First-principles data

Crystal & Space group & Case & Method & Remark & Computed band-gap energy [eV] & measured \\
\hline
Ag4In3Sb & Cmmm & - & DFT (PBEsol) & - & 0.0 & - \\
SiSbTe3 & Cm & Cm order with 63% unlike pairs & r²SCAN+rVV10 & - & 0.0 & SiSbTe3 (R-3): band gap = 0.6 eV (powder, optical absorption edge) \\
ScPt2Cd & P4/mmm & at 20 GPa & WC+SOC & - & 0.0 & - \\
ZnGeO3 ilmenite & - & - & HSE06 hybrid DFT & - & 4.4 & - \\
AgBC4N4 & P-43m & +1.6% biaxial strain in the (001) plane, other dimensions held & HSE12 & - & 6.7 & - \\
YPd2Pb2 & I4/mmm & - & HSE06 hybrid DFT & - & 0.0 & - \\
Zr3PtS4Te4 & P2/m & - & v2-sregTM & - & 0.0 & - \\
CoPSe & P21/c & - & DFT-LDA & - & 0.0 & - \\
NaMg2AlSeS3 & Cm & -1% biaxial strain in the (010) plane & CAM-B3LYP & - & 7.0 & - \\
ReW3S7Te & P3m1 & - & SCAN+rVV10 & - & 0.0 & - \\
Lu2SSe2 & C2 & - & DD-RSH-CAM & - & 2.4 & - \\
CaAg2Si2 & I4/mmm & +2.4% biaxial strain in the (100) plane & HSE06 hybrid DFT & - & 0.0 & - \\
RbTlP & C2/m & - & HLE17 & doubtful: the gap is so narrow that the bands may be crossed or inverted & 0.1 & - \\
C7H8N4S & P21 & - & HSE06+D3(BJ) & - & 3.6 & - \\
Co2PdSi2 & P4/mbm & -2.4% biaxial strain in the (100) plane & TASK & - & 0.0 & - \\
Pb3SnCd2Te6 & P-3m1 & P-3m1 order with 17% unlike pairs & HSE06 hybrid DFT & - & 0.3 & - \\